Computed values

When monoclinic HLiSe (No. 9) (-1.6% uniaxial strain parallel to [001]) is calculated with hybrid DFT (HSE06), the calculated E_g is 3.80 eV. When orthorhombic AuCsMgSe2 (No. 67) is calculated with DD-PBE0, the calculated minimum direct band gap is 3.552 eV. When Ti2NAs (P63/mmc) is calculated with OFR2, the cell volume per atom is 12.7 Å3/atom. We ran MACE-MPA-0 (machine-learned potential) on rhombohedral C2NbV2 (No. 166) and found that its single-crystal elastic constant C44 is 84.89 GPa, its Poisson's ratio from the Hill-averaged bulk and shear moduli is 0.289, its longitudinal wave velocity of the polycrystalline aggregate is 7.630 km s⁻¹, its transverse wave speed c_T in a polycrystalline solid is 4.153 km s⁻¹ and its Debye temperature derived from elastic moduli is 617.6 K. We ran DFT (PBEsol) on MnFeNiGa (F-43m) (remark: without LO-TO splitting) and found that its ω_max(Γ) is 262 cm⁻¹. We ran SevenNet-0+D3(BJ) (machine-learned potential) on monoclinic Ca2MgO6Te (No. 12) and found that its ΔH_f is -2.47 eV/atom. In experiments on O2Sn (P42/mnm) at ambient pressure, the band gap is 3.6 eV (300 K, optical). When rutile O2Sn (No. 136) (pressurized to 15 GPa) is calculated with DFT (PBEsol), the calculated E_g is 1.61 eV. We ran DFT (LDA) on trigonal HfS4Sn (No. 164) (+1% (0001) biaxial strain) and found that its cell volume per atom is 21.5 Å3/atom. When tetragonal AgNb8 (No. 139) is calculated with DFT (PBEsol), the K_0 is 179 GPa. We ran DFT (PBEsol) on InAl3As4 (P-43m) and found that its cell volume per atom is 24.0 Å3/atom. When cubic GaIrV6 (No. 200) is calculated with hybrid DFT (HSE06), the wavenumber of the lowest-lying optical phonon at the Brillouin zone centre (negative if imaginary) is 131.9 cm⁻¹. We ran DFT (PBEsol) on hexagonal B2V (+3% uniaxial strain parallel to [0001]) and found that its wavenumber of the lowest-lying optical phonon at the Brillouin zone centre (negative if imaginary) is 467.3 cm⁻¹.